First-principles data

Within PET-MAD-S 1.6 (machine-learned potential), Mg2Au4AgAl (space group R-3m) is found to have an atomic volume of 17.1 Å3/atom. Within DFT-HSE06, palladium on the platinum site (PdPt) (site 2 of 3) in ZrTi4Pt3Si8 (space group Pm) (site fraction 1/6) is found to have a ΔE_sub of 0.09 eV. Neutral yttrium on the gallium site (YGa) in YPd8Ga4 (space group C2/m) (26-atom supercell) was studied in DFT-r2SCAN, where its density of states within about 0.4 eV of the Fermi energy equals 0.366 states/eV per atom. Within OFR2, Ge substituting for Pt in 1T-PtSe2 (space group P-3m1) (1 in 9) is found to have a density of states within about 0.4 eV of the Fermi energy of 0.164 states/eV per atom. Within DFT-HSE06, the (10-10) surface of MoPd3 (space group R-3m) (7.9 Å film) is found to have an E_vac − EF of 4.64 eV. Within DFT-PBEsol, WCo5Al4 (space group P4/mmm) (remark: without LO-TO splitting) is found to have a top zone-centre optical mode of 411 1/cm. Within MACE-MPA-0 (machine-learned potential), a neutral Si interstitial in Y8SiTe3Se3 (space group R-3m) (30-atom cell, from the pure elements) is found to have an E_f of -2.35 eV. A neutral vacant selenium site (VSe) (site 3 of 4) in ordered Cd0.75Hg0.25Se (space group Pm) (32-atom supercell) was studied in DFT-r2SCAN, where its average nearest-neighbor outward relaxation at the defect site equals -0.064 Å and its max. displacement of host atoms equals 0.838 Å. Within DFT-HSE06, a NaTaN2(110) slab (space group I-42d) (7.5 Å slab) is found to have an electron affinity (EA) of 2.46 eV. LaPtAs (space group P63/mmc) was studied in r2SCAN+SOC, where its density of states within about 0.4 eV of the Fermi energy equals 0.300 states/eV per atom. a RhGe4(10-10) slab (space group P3_121) (3.6 Å slab) was studied in r2SCAN+rVV10, where its E_vac − EF equals 4.75 eV. SrTi3O7 (space group P21/m) was studied in DFT-PBEsol, where its lowest photon energy hν with α ≥ 10 μm⁻¹ equals 3.376 eV, its reflectance at 589 nm equals 19.57 %, its n at 589 nm equals 2.587, its 589 nm extinction coefficient equals 0.000 and its n at 193 nm equals 2.160. Within DFT-PBEsol, a K3NbO2S2(110) slab (space group Fmm2) (17.2 Å slab) is found to have a VBM depth below vacuum of 5.37 eV. SrMgAg2Zn (space group C2) was studied in PET-MAD-S 1.6 (machine-learned potential), where its atomic volume equals 22.9 Å3/atom. Within DFT-PBEsol, neutral niobium on the iridium site (NbIr) in NbIrNi4 (space group F-43m) (24-atom supercell) is found to have a density of states within about 0.4 eV of the Fermi energy of 1.059 states/eV per atom. a SrMg2PtIn(100) slab (space group I4mm) (10.9 Å slab) was studied in PET-OMAD-S (machine-learned potential), where its surface formation energy equals 0.77 J m-2. ordered MgSn0.5Si0.5As2 (space group I-4) was studied in HISS, where its calculated minimum vertical band gap equals 2.210 eV. A neutral vacant arsenic site (VAs) (site 3 of 8) in ordered Ga0.375Al0.625As (space group Pm) (32-atom supercell) was studied in DFT (LDA) (remark: doubtful: the moment doesn't fit the electron count, so bands are partly filled on this k-mesh), where its net spin magnetization integrated over the cell equals 0.516 μB and its largest on-site spin moment equals 0.039 μB. a RuSb(010) slab (space group Pnma) (7.6 Å slab) was studied in DFT-PBEsol, where its surface formation energy equals 1.70 J m-2. Within DFT-PBEsol, Cs2InBiI6 (space group R3) is found to have an enthalpy of formation of -1.10 eV/atom. Within DFT-PBEsol, sulfur on the selenium site (SSe) (3-fold site) in Pt4CuSe8 (space group R-3m) (site fraction 1/16) is found to have a density of states within about 0.4 eV of the Fermi energy of 0.260 states/eV per atom. Within DFT-HSE06, antimony on the magnesium site (SbMg) (12-fold site) in MgB7 (space group C2/m) (site fraction 1/8) (remark: doubtful) is found to have a calculated maximum gap around the Fermi energy of 0.694 eV. Measurements on undoped MgB7 (Imma) find a band gap of 1.9 eV (single crystal, UV-vis spectroscopy). ordered Sc3AsTe1.5Se0.5 (space group C2/m) was studied in DFT-HSE06, where its density of states within about 0.4 eV of the Fermi energy equals 0.388 states/eV per atom. a CrCoP(001) slab (space group Pnma) (6.6 Å slab) was studied in DFT-PBEsol, where its magnetic moment per atom equals 0.64 μB/atom. YFeRuAsP (space group C2) was studied in MACE-MPA-0 (machine-learned potential), where its ΔH_mix relative to YRu2AsP (I4mm) and YFe2AsP (I4mm) equals 31.67 meV/atom. Within DSH, C substituting for Si in stannite Cu2ZnSiTe4 (space group I-42m) (1 in 5) (remark: doubtful) is found to have a calculated maximum gap around the Fermi energy of 0.936 eV. Experimentally, undoped Cu2ZnSiTe4 (stannite, I-42m) has a band gap of 1.47 eV (300 K, direct). Within DFT-r2SCAN, a K dopant on a Rb site in RbUO₃ (space group Pm-3m) (1 of 7 replaced) is found to have a net spin magnetization integrated over the cell of 7 μB and a largest on-site spin moment of 0.887 μB. A freestanding sheet of MgTeMoO6 (space group P2_12_12) (layer count 2) was studied in HISS+SOC, where its calculated electronic band gap equals 4.71 eV. Zinc on the nickel site (ZnNi) in Hf3NiSi3 (space group C2/m) (site fraction 1/6) was studied in SevenNet-l3i5 (machine-learned potential), where its ΔE_sub equals 1.57 eV. Within DFT-r2SCAN, selenium on the sulfur site (SeS) (site 3 of 3) in La3CuSnS7 (space group P6_3) (site fraction 1/28) is found to have a unit-cell edge length a of 10.36 Å, a lattice constant c of 6.131 Å, an average distance from the dopant atom to the nearest neighboring atom of 2.371 Å and a relative change in volume per atom of 0.390 %. Ti6NiBi2 (space group P31m) was studied in DFT-r2SCAN, where its density of states within about 0.4 eV of the Fermi energy equals 0.921 states/eV per atom. CaTlI3 (space group P2_1/m) was studied in r2SCAN+rVV10, where its calculated electronic band gap equals 3.48 eV.